{"compound": "In2Ga2AlN5", "space_group": "Imm2", "method": "MACE-MPA-0 (machine-learned potential)", "lowest Γ-point phonon frequency excluding acoustic modes (imaginary reported as negative) [cm-1]": 86.05}
{"compound": "Mn3ZnSSe3", "space_group": "Pm, no. 6", "method": "DFT-PBE", "net magnetization [μB per atom]": 1.87}
{"compound": "ordered W0.5Mo0.5Al5", "space_group": "P312, no. 149", "system": "-1% equibiaxial strain in (0001)", "method": "EAM (force field)", "volume per atom [Å³/atom]": 16.8}
{"compound": "Cd3Se2Te", "space_group": "Cmc21", "system": "-3.6% uniaxial strain along [100]", "method": "DFT (r2SCAN)", "elastic strain energy [meV per atom]": 5.427, "longitudinal stress in uniaxial tension (+) or compression (−) [GPa]": -1.576}
{"compound": "wurtzite CdTe", "space_group": "P63mc", "system": "started as wurtzite", "method": "bond-order (force field)", "volume per atom [Å³/atom]": 34.1, "measured": "CdTe (F-43m): volume 34.01 Å³/atom (diffraction)"}
{"compound": "ordered In0.5Ga0.5N", "space_group": "P-4m2, no. 115", "system": "-0.5% equibiaxial strain in (001)", "method": "r2SCAN+D4", "elastic strain energy [meV per atom]": 0.413, "mean in-plane normal stress in the tension-positive convention [GPa]": -1.004}
{"compound": "Pt3PdGe2Si2", "space_group": "Pm", "method": "DFT-PBEsol", "volume per atom [Å³/atom]": 15.5}
{"compound": "Sn3Si3CGe5", "space_group": "P3m1, no. 156", "method": "PET-OMat-S (machine-learned potential)", "VRH shear modulus G [GPa]": 37.52, "Young's modulus (Voigt–Reuss–Hill average) [GPa]": 93.42, "elastic stiffness c11 [GPa]": 110.2, "elastic stiffness c12 [GPa]": 35.11, "elastic stiffness c13 [GPa]": 31.33, "elastic stiffness c33 [GPa]": 134.9}
{"compound": "Zr4Co7Ge6", "space_group": "Im-3m", "system": "+1% uniaxial strain along [001]", "method": "DFT (LDA)", "electronic DOS in a window of about ±0.4 eV centered on the Fermi energy [states/eV per atom]": 0.561}
{"compound": "BAl2P2As", "space_group": "Imm2, no. 44", "method": "HSE06@PBE", "calculated lowest direct bandgap [eV]": 1.586}
{"compound": "ordered ZnS0.5Se0.5", "space_group": "P3m1, no. 156", "system": "under 2 GPa", "method": "DFT (LDA)", "remark": "without LO-TO splitting", "maximum zone-center phonon frequency (no LO-TO splitting) [cm-1]": 371}
{"compound": "Ga2AlN2Sb", "space_group": "P3m1, no. 156", "method": "rev-vdW-DF2", "volume per atom [Å³/atom]": 16.2}
{"compound": "SnSSe", "system": "freestanding sheet, +1.5% in-plane biaxial strain", "method": "r2SCAN+D3(BJ)", "remark": "doubtful", "directionally averaged hole effective mass (harmonic mean) [m_e]": 1.008}
{"compound": "spinel cobalt rhodite", "system": "-1% equibiaxial strain in (001)", "method": "DFT (r2SCAN)", "electron effective mass m* [m_e]": 0.53}
{"compound": "germanium", "method": "GFN1-xTB (tight binding)", "compression modulus [GPa]": 69, "measured": "bulk modulus 77 GPa (298 K)"}
{"compound": "39R-silicon carbide", "method": "LAK", "remark": "doubtful: it includes the strain energy of another functional's geometry", "formation energy per atom [eV per atom]": -0.30, "measured": "SiC (cubic, beta, F-43m): formation enthalpy -65.3 kJ/mol (298.15 K)"}